Computed values

[EAM (force field)] rhombohedral Ni3Fe in R-3m, rhombohedral, under an applied pressure of 9 GPa: cell volume per atom = 10 Å³ per atom [experiment: Ni3Fe (Pm-3m) at ambient pressure: volume = 11.14 Å³/atom (diffraction)]
[PET-MAD-S 1.6 (machine-learned potential)] ScInN2 in P3m1: incompressibility = 196 GPa